DFT results

| formula | space group | case | method | remark | result | lab value |
|---|---|---|---|---|---|---|
| orthorhombic NbTa₅C₆ | Pmmm | tantalum-site molybdenum (Mo_Ta) (site 3 of 3), 20% Mo-doped | vdW-DF2 | - | electronic DOS in a window of about ±0.4 eV centered on the Fermi energy 0.421 states/eV per atom | - |
| rocksalt MgO (1 1 0) surface | - | film 6.0 angstroms in thickness | HSE06@PBE | - | CBM depth below vacuum 2.4 eV | MgO (Fm-3m): electron affinity 1 eV |
| 3R-WS₂ | - | - | optB88-vdW | - | formation enthalpy -1.0 eV per atom | WS2 (P63/mmc): formation enthalpy -259.41 kJ/mol (298 K) |
| hexagonal BP | P6₃/mmc | nanosheet, 5-layer slab | PBE | - | IP 5.1 eV | - |
| Sc2TaNbO8 | Cm | - | LDA | doubtful: it includes the strain energy of another functional's geometry | formation enthalpy -3.4 eV per atom | - |
| monoclinic Ge₂SSe₃ | C2 | germanium-site gallium (Ga_Ge) (next to 2 S and 2 Se), 1 out of 12 | r2SCAN | doubtful: the moment doesn't fit the electron count, so bands are partly filled on this k-mesh | net spin magnetization integrated over the cell 0.788 μ_B; largest local spin magnetic moment μ_spin 0.067 μ_B | - |
| monoclinic Bi₃SbS₃Te₃ | Pm | - | PET-MAD-S 1.6+D3(BJ) (machine-learned potential) | - | formation enthalpy -0.4 eV per atom | - |
| trigonal AlGaN₂ | P3m1 | - | PBEsol | - | cell length a 3.146 Å; unit cell dimension c 5.096 Å; mass density 4.741 g/cm³; average nearest-neighbour interatomic distance 1.909 Å; shortest interatomic distance 1.898 Å | - |
| rhombohedral NbSTe | R3m | - | PBE+D3(BJ) | - | electronic DOS in a window of about ±0.2 eV centered on the Fermi energy 0.958 states/eV per atom; Fermi-surface average of vF 2.226 10⁵ m/s | - |
| Sr2HfTiO6 | I4/m | neutral Ti vacancy, 40-atom cell | PBEsol | doubtful | net spin magnetization integrated over the cell 4 μ_B; largest local spin magnetic moment μ_spin 0.439 μ_B | - |
| triclinic Zr₅HfN₆ | P1̄ | zirconium-site titanium (Ti_Zr) (site 2 of 3), 1 out of 10 | PBE | - | electronic DOS in a window of about ±0.4 eV centered on the Fermi energy 0.326 states/eV per atom | - |
| CuPt-ordered GaInSb₂ | - | - | r2SCAN | - | V/N 32 Å^3/atom | - |
| rhombohedral Cd₅S₃Se₂ (112̄0) surface | R3m | film 6.3 angstroms in thickness | SCAN | doubtful: it includes the strain energy of another functional's geometry | specific surface energy 0.4 J/m^2 | - |
| TaTi3Si4 | Pmmm | W substituting for Ta, 1 in 4 | PBEsol | - | electronic DOS in a window of about ±0.4 eV centered on the Fermi energy 0.596 states/eV per atom | - |
| alpha-quartz SiO2 | P3121 | - | PW91 | - | calculated lowest direct bandgap 6.022 eV | SiO2 (P42/mnm): optical gap 8.75 eV (single crystal, 290 K, optical absorption threshold) |
| rhombohedral Al₃InO₆ | R3 | neutral oxygen self-interstitial (Oᵢ), 40 atoms per supercell | PBE | - | maximum displacement of a host atom from its unrelaxed position 0.660 Å | - |